First-principles data

DFT-PBEsol run on BiSbIn₂O₆ (R3) finished: heat of formation = -1.46 eV/atom
SevenNet-l3i5 (machine-learned potential) run on La3Ag2NiGa2Sn (Amm2) finished: heat of formation = -0.51 eV/atom
SevenNet-l3i5 (machine-learned potential) run on LaZnGe2 (Cmcm) finished: heat of formation = -0.57 eV/atom
optPBE-vdW run on RaCrS₂ (P4/nmm) (remark: doubtful: it includes the strain energy of another functional's geometry) finished: heat of formation = -1.40 eV/atom
SevenNet-l3i5+D3(BJ) (machine-learned potential) run on InGaTe₃ (Cmc2₁) finished: heat of formation = -0.25 eV/atom
PET-OMat-S (machine-learned potential) run on Y4TeSe2 (R-3m) finished: heat of formation = -1.38 eV/atom
DFT-PBEsol run on YIn₆ (P4/nbm) finished: heat of formation = -0.17 eV/atom
DFT (LDA) run on Ti4C2PSe (P-6m2) (remark: doubtful: it includes the strain energy of another functional's geometry) finished: heat of formation = -1.15 eV/atom
DFT-PBEsol run on Hf₃MoRu₂ (P4/mmm) finished: heat of formation = -0.50 eV/atom
DFT-PBEsol run on RbK₂I₃ (P3̄m1) finished: heat of formation = -1.63 eV/atom
DFT-PBEsol run on NbIr3 (Pm-3m) finished: heat of formation = -0.62 eV/atom
DFT-PBEsol run on Si₅GeC₂Sn₂ (Cm) finished: heat of formation = 0.25 eV/atom
DFT-PBEsol run on CsRbAg₆Te₃S (Cm) finished: heat of formation = -0.32 eV/atom
MACE-MPA-0 (machine-learned potential) run on Zr₃Ti₄As₄ (Immm) finished: heat of formation = -0.90 eV/atom
SevenNet-l3i5 (machine-learned potential) run on HCdOF (Pmn2₁) finished: heat of formation = -1.53 eV/atom
DFT-r2SCAN run on BaNiPtP₃ (P2₁/c) (remark: doubtful: it includes the strain energy of another functional's geometry) finished: heat of formation = -0.89 eV/atom
SCAN run on CdHgS₂ (R3m) (remark: doubtful: it includes the strain energy of another functional's geometry) finished: heat of formation = -0.47 eV/atom
DFT-r2SCAN run on AuPO₄ (C2/c) finished: heat of formation = -1.48 eV/atom
DFT-r2SCAN run on Ga3B4P7 (I-4m2) finished: heat of formation = -0.28 eV/atom
r2SCAN+D3(BJ) run on Mg3Sc4Cu (P4/mmm) (remark: doubtful: it includes the strain energy of another functional's geometry) finished: heat of formation = -0.09 eV/atom
PET-MAD-S 1.6 (machine-learned potential) run on Be₃ZnTe₂S₂ (Cmm2) finished: heat of formation = -0.74 eV/atom
PET-OMAD-S+D3(BJ) (machine-learned potential) run on Sb₆S₃Se₂Te₄ (Cm) finished: heat of formation = -0.22 eV/atom
MACE-MPA-0 (machine-learned potential) run on Co₂Ni₇ (P3̄1m) finished: heat of formation = 0.00 eV/atom
PET-MAD-S 1.6 (machine-learned potential) run on Y₃Au₂Ge₄ (C2/m) finished: heat of formation = -0.82 eV/atom
DFT-r2SCAN run on MgAs₂P₂ (P2₁/c) finished: heat of formation = -0.32 eV/atom
DFT-PBEsol run on BaMg₅Au₂ (Immm) finished: heat of formation = -0.44 eV/atom
DFT (LDA) run on C40 TiSi₂ (remark: doubtful: it includes the strain energy of another functional's geometry) finished: heat of formation = -0.64 eV/atom [measured: TiSi2 (Fddd): formation enthalpy -171 kJ/mol, or -0.591 eV/atom (solute-solvent drop calorimetry)]
MS-PBEl run on TiW6 (R-3) (remark: doubtful: it includes the strain energy of another functional's geometry) finished: heat of formation = -0.06 eV/atom
MACE-MPA-0 (machine-learned potential) run on Ta5Cr (C2/m) finished: heat of formation = 0.02 eV/atom
DFT (LDA) run on TiSnS4 (P21/c) (remark: doubtful: it includes the strain energy of another functional's geometry) finished: heat of formation = -0.79 eV/atom
DFT-HSE06 run on Ta₂WB₂ (P4/mbm) (remark: doubtful: it includes the strain energy of another functional's geometry) finished: heat of formation = -0.79 eV/atom
TPSS run on Nb₃V₂Ru₃ (Amm2) (remark: doubtful: it includes the strain energy of another functional's geometry) finished: heat of formation = -0.21 eV/atom